chalcopyrite silver gallium telluride was studied in HSE, where its calculated band gap equals 1.23 eV. Measurements on it find a band gap of 1.32 eV (chalcopyrite, 300 K). Within r²SCAN, TaCoSi (space group Pnma) is found to have a modulus of rigidity of 150 GPa and a tensile modulus of 376 GPa. Within r2SCANh, Ba2Cu2HfS5 (space group C2/m) is found to have a calculated minimum direct band gap of 1.29 eV, a D_calc of 5.52 g/cm^3 and a decomposition energy (negative if stable) of -27 meV per atom. Substitutional germanium on the sulfur site (Ge_S) in copper thiocyanate (space group P6₃mc, no. 186) was studied in the study of a defect (r2SCAN, against HSE06's band edges), where its defect formation energy E_f (E_F at midgap, most favorable chemical potentials) equals 3.17 eV. Within HSE, ScNb₃(PO₄)₆ (space group R3, no. 146) is found to have a calculated minimum direct band gap of 4.64 eV. Interstitial Be in Ca2SnO4 (space group Pbam) was studied in r²SCAN (remark: with the framework broken), where its Be–host binding energy for a single guest atom equals -1.01 eV. Within r²SCAN, Fe₃Ir₈ (space group C2/m, no. 12) is found to have a modulus of rigidity of 163 GPa and a tensile modulus of 415 GPa. AgCd2GaSe4 (space group Cm) was studied in evGW0 from r2SCAN, where its minimum vertical QP gap in eigenvalue-only self-consistent GW with fixed W (evGW0) equals 0.63 eV. As measured, AgCd2GaSe4 (Pmn21) has a band gap of 1.7 eV (293 K, optical absorption edge). Within r²SCAN, the (011̄8) facet of Zr₅In₂C₃ (space group R3̄m, no. 166) is found to have an E_vac − E_F of 3.24 eV. LuRh₄B₄ (space group P4₂/nmc, no. 137) was studied in r²SCAN, where its atomic volume equals 11.5 Å³/atom. Experiment gives LuRh4B4 (Ccce) a volume of 11.36 Å³/atom (diffraction). Within r²SCAN, the neutral nickel vacancy (V_Ni) in FeCoNi₃ (space group Cmcm, no. 63) (Ni-rich) is found to have a ΔE_f of 1.74 eV. Y₆MgSi₂S₁₄ (space group P3, no. 143) was studied in r²SCAN, where its modulus of rigidity equals 37 GPa and its tensile modulus equals 95 GPa.